{"formula": "CsLuZn3Te5", "sg": "R3m", "xc": "PBEsol, at 300 K with vibrations", "V(300 K) from PBEsol including phonons [Å³/atom]": 31.64}
{"formula": "LiOH·H₂O", "sg": "C2/m", "xc": "r2SCAN+D4", "density [g/cm^3]": 1.57, "E_compound − E_competing phases [meV per atom]": -22, "experimental value": "density 1510 kg/m³ (monoclinic, 298 K)"}
{"formula": "rubidium potassium aluminum fluoride (Rb₂KAlF₆)", "sg": "P3̄m1", "xc": "HSE06", "heat of formation [eV atom⁻¹]": -3.24}
{"formula": "Ti₂Tc intermetallic", "sg": "I4/mmm", "xc": "r²SCAN", "magnetization M [μ_B/atom]": 0.41}
{"formula": "Lu2B4O8(C2O4)", "sg": "P-1", "xc": "G₀W₀@r2SCAN, before the exciton", "one-shot GW bandgap before subtracting the exciton binding energy [eV]": 6.65}
{"formula": "1144-type RbSrFe₄As₄", "xc": "r²SCAN", "max. atomic moment [μB]": 2.90, "spontaneous magnetization [T]": 0.00, "magnitude of the spin polarization at the Fermi level [%]": 0.0, "energy of the lowest non-ferromagnetic order relative to the ferromagnetic state [meV per magnetic atom]": -242}
{"formula": "NbAsTe", "sg": "Immm", "xc": "r2SCAN+rVV10", "average volume per atom [Å³/atom]": 21.1}
{"formula": "NbVAs", "sg": "P4/nmm", "xc": "r²SCAN", "magnetization M [μ_B/atom]": 0.00}
{"formula": "Zr₂CN", "sg": "P4/mmm", "case": "no spin", "xc": "r²SCAN", "rigidity modulus [GPa]": 184, "E [GPa]": 443}
{"formula": "manganese vanadium oxide (MnV₂O₇)", "sg": "C2", "xc": "r2SCAN+U", "density [g/cm^3]": 3.59}
{"formula": "USbAs", "sg": "P4/nmm", "xc": "r2SCAN+rVV10", "average volume per atom [Å³/atom]": 24.5, "experimental value": "volume 24.32 Å³/atom (diffraction)"}
{"formula": "vanadium manganese silicide (VMnSi₄)", "sg": "Cmmm", "xc": "r²SCAN", "density [g/cm^3]": 5.11, "E_compound − E_competing phases [meV per atom]": 28, "atomization energy per atom [eV atom⁻¹]": 4.74, "D(EF) [per eV per atom]": 0.13}
{"formula": "cesium gold chloride (CsAuCl₆)", "sg": "R3̄m", "xc": "r2SCAN+rVV10", "heat of formation [eV atom⁻¹]": -0.84}
{"formula": "sodium copper oxide (NaCu₂O₂)", "sg": "Pnma", "xc": "r²SCAN", "max. atomic moment [μB]": 0.60, "spontaneous magnetization [T]": 0.00, "experimental value": "ordered moment 0.64 μB (isostructural to LiCu2O2, for Cu, quoted from earlier work)"}
{"formula": "manganese oxide (Mn₂O₃)", "sg": "R3̄", "case": "double counting: following, kelvin: 600", "xc": "PBEsol+DMFT at 600 K", "relative DMFT spectral weight of the magnetic ions at the poorer gap edge (taken as 0 for no gap or a gap set by a wide band) [%]": 35}
{"formula": "scandium tantalum rhenium carbide (Sc₂TaReC₄)", "sg": "Immm", "xc": "PBE", "rigidity modulus [GPa]": 142.2, "E [GPa]": 352}